Within PBEsol, the tin lead silicide Sn4PbSi3 [Amm2, No. 38] is found to have a volume of 29.2 Å³/atom. Within PBEsol, Al8Cu2Ni2RuW3 [Fmmm, No. 69] is found to have a volume of 13.5 Å³/atom. Within PBEsol, Ta4Mo3 intermetallic [I4/mmm, No. 139] is found to have a volume of 16.5 Å³/atom. Within PET-OMAD-S (machine-learned potential), In2Ga5P6Sb [R3m] (+2.25% biaxial strain in the (0001) plane) is found to have a volume of 23.5 Å³/atom. Within PET-OMat-S (machine-learned potential), ZrTaRu2 intermetallic [P4/mmm, No. 123] (-1.2% uniaxial strain along [100]) is found to have a volume of 16.7 Å³/atom. Ni2AgCu3Al2 intermetallic [R3m, No. 160] was studied in SG4, where its volume equals 12.4 Å³/atom. YAg2Al2 intermetallic [I4/mmm, No. 139] was studied in LDA, where its volume equals 19.0 Å³/atom. the tin bismuth selenide SnBiSe3 [R-3, No. 148] (+0.8% biaxial strain in the (0001) plane) was studied in r2SCAN+D3(BJ), where its volume equals 29.6 Å³/atom. the zirconium vanadium nitride Zr2VN3 [Immm, No. 71] (+0.5% uniaxial strain along [100]) was studied in SevenNet-0 (machine-learned potential), where its volume equals 11.2 Å³/atom. Within PET-OMat-S+D3(BJ) (machine-learned potential), C6H6N4O2 [P-1, No. 2] (at 4 GPa) is found to have a volume of 7.9 Å³/atom. Measurements on C6H6N4O2 (P-1) at ambient pressure find a volume of 9.31 Å³/atom (153 K, diffraction). AgAlTe2 [Fdd2] was studied in PBEsol (remark: doubtful: it relaxed to a cell whose proportions differ from the given one's by over 8%), where its volume equals 29.9 Å³/atom. In the lab, AgAlTe2 (I-42d) shows a volume of 29.31 Å³/atom (diffraction). Within r2SCAN, Al2Ge2O7 [C2/c, No. 15] is found to have a volume of 11.5 Å³/atom. In the lab, it shows a volume of 11.39 Å³/atom (diffraction). Within PBEsol, the magnesium lead zinc telluride Mg2PbZn2Te5 [I-4m2, No. 119] is found to have a volume of 33.3 Å³/atom. Within LDA, TlAlPo2 [I4/mcm] is found to have a volume of 30.7 Å³/atom. Within r2SCAN, CeNi intermetallic [Cmcm, No. 63] is found to have a volume of 20.0 Å³/atom. Sc2CuGa3 intermetallic [P3m1, No. 156] was studied in r2SCAN, where its volume equals 17.2 Å³/atom. Within r2SCAN, the barium gadolinium germanide BaGdGe2 [Cmcm, No. 63] is found to have a volume of 28.5 Å³/atom. Within HSE06, Ni5InP [P4/mmm] is found to have a volume of 12.1 Å³/atom. V2Ir3Zn intermetallic [P4/mmm, No. 123] was studied in PBEsol, where its volume equals 13.5 Å³/atom. Within SevenNet-l3i5 (machine-learned potential), V6WFe intermetallic [Amm2, No. 38] (+1% biaxial strain in the (001) plane) is found to have a volume of 13.4 Å³/atom. YTiPt6 [P4/mmm] was studied in HSE06, where its volume equals 16.0 Å³/atom. Within HSE06+D3(BJ), C12H6Se6 [C2/c, No. 15] is found to have a volume of 14.7 Å³/atom. Experimentally, C12H6Se6 (C2/c) has a volume of 16.01 Å³/atom (295 K, diffraction). the sodium lanthanum zirconium oxide NaLaZr2O6 [R3, No. 146] (-0.75% uniaxial strain along [1-100]) was studied in r2SCAN, where its volume equals 13.5 Å³/atom. CrCoPd6 intermetallic [P4/mmm, No. 123] was studied in PBEsol (remark: not the ground state), where its volume equals 14.0 Å³/atom.